Crystal  Symmetry  System  Theory  Remark  Result  expt.
Mo₂NbSb (molybdenum niobium antimonide)  P4₂/mmc  -  PET-MAD-S 1.6 (machine-learned potential)  -  volume 17 Å³/atom  -
stibnite Sb₂S₃  Pnma  +4.5% biaxial strain in the (001) plane  rVV10  -  energy relative to the unstrained cell 17.96 meV/atom; mean in-plane stress, positive in tension 2.340 GPa  -
Mn₄HgS₂Te₃  R3m  -  optB86b-vdW  not the ground state  magnetic moment 2.0 μB/atom  -
Ti₃Rh intermetallic  Pm3̄m  -  RPA@r2SCAN  -  formation energy -0.2 eV/atom  -
HfGa₃ intermetallic  Fmmm  -  r2SCAN+SOC  -  volume 17 Å³/atom  HfGa3 (I4/mmm): volume = 17.01 Å³/atom (diffraction)
B₂PAs  I4̄2d  -4.5% uniaxial strain along [110]  PBEsol+D3  -  volume 12 Å³/atom  -
InSiTe3  C2/m  -  rVV10  -  volume 33 Å³/atom  -
MgAsSe₂Br  C2/m  -  PET-OMat-S (machine-learned potential)  -  lowest optical phonon at the zone centre (negative if imaginary) 36.87 cm⁻¹; mean lattice thermal conductivity at 300 K 1.253 W/(m K); mean lattice thermal conductivity at 300 K with a single isotope of each element 1.263 W/(m K)  -
Cu₄TiTe₄ (copper titanium telluride)  I4̄2m  -  GGA-PBEsol  doubtful  hole mass (harmonic mean over directions) 0.801 m_e  -
TaPt₂ intermetallic  Immm  -  GGA-PBEsol  -  transverse speed of sound in a polycrystal 2.454 km/s; elastic Debye temperature 327.4 K  -
TiSiC2  P63mc  -  rMS-RPBEl  -  formation energy -0.1 eV/atom  -
Ag2CdSiSeTe3  Cm  -  r²SCAN  -  volume 30 Å³/atom  -
Ti₆O (titanium oxide)  P3̄1m  +2% uniaxial strain along [11-20]  mBEEF  -  volume 15 Å³/atom  unstrained Ti6O (P-31m): volume = 15.43 Å³/atom (diffraction)
ordered In₂STe₁.₅Se₀.₅  P1  +1% biaxial strain in the (010) plane  HSE  -  lowest optical phonon at the zone centre (negative if imaginary) 35.20 cm⁻¹  -
CdZn₂Te₃ (cadmium zinc telluride)  P3m1  at 1.5 GPa  GW (G0W0 from HSE06)  -  computed band gap 2.3 eV  -
MoIrGe (molybdenum iridium germanide)  F4̄3m  on the lattice of TiIrGe  r²SCAN  -  density of states within about 0.2 eV of the Fermi level 0.791 states/eV per atom; mean Fermi velocity 3.552 10⁵ m/s; Drude plasma energy (mean over directions) 4.509 eV; resistivity times mean free path, ρλ (mean over directions) 9.695 10⁻¹⁶ Ω m²  -
ordered Mo₀.₅W₀.₅Se₀.₇₅S₁.₂₅  Cm  -  HSE06+D3(BJ)  -  computed band gap 1.2 eV  -
Zn₂CuNiPt₂Ti₂  P4̄m2  -  r²SCAN  -  density of states within about 0.2 eV of the Fermi level 0.695 states/eV per atom  -
AgYOS  R3̄m  -  GGA-PBEsol  -  formation energy -2.0 eV/atom  -
CdAu₂Al intermetallic  Cm  -  HISS+SOC  -  density of states within about 0.2 eV of the Fermi level 0.201 states/eV per atom; mean Fermi velocity 12.09 10⁵ m/s  -
In₄N₃P  Pm  -  LAK  -  computed band gap 0.0 eV  -
NbTiMo₄ intermetallic  Cmmm  -  SevenNet-l3i5 (machine-learned potential)  -  bulk modulus 211 GPa  -
BaAuZn₂Ga intermetallic  I4mm  -  GGA-PBEsol  -  volume 21 Å³/atom  -
Pd₂CaAs₂P₂  Immm  -  GGA-PBEsol  -  formation energy -0.5 eV/atom  -